At the r2SCAN level, AlSiCN in P3m1 (+3% biaxial strain in the (11-20) plane) shows a lattice constant a of 3.151 Å, a lattice constant c of 5.170 Å, a calculated density of 3.091 g/cm3, a ⟨dNN⟩ of 1.873 Å, a minimum first-shell coordination distance d_min of Si of 1.844 Å and a maximum first-shell bond length around silicon of 1.913 Å.
At the HSE06 level, CsAuSe in Cmcm shows a lattice constant a of 7.312 Å, a cell length b of 8.769 Å, a lattice constant c of 7.183 Å, a calculated density of 5.896 g/cm3 and a ⟨dNN⟩ of 2.849 Å. Experiment gives it a = 7.165, b = 8.625, c = 6.862 Å (diffraction, on the paper's own axes).
At the r2SCAN level, AuNi4 in R-3m (at 6 GPa) shows a lattice constant a of 2.597 Å, a lattice constant c of 30.60 Å, a calculated density of 12.04 g/cm3, a ⟨dNN⟩ of 2.449 Å, a minimum first-shell coordination distance d_min of Ni of 2.412 Å and a maximum first-shell bond length around nickel of 2.708 Å.
At the r2SCAN level, Al2GaPAs2 in Imm2 shows a lattice constant a of 3.962 Å, a cell length b of 11.88 Å, a lattice constant c of 5.604 Å, a calculated density of 3.832 g/cm3 and a ⟨dNN⟩ of 2.398 Å.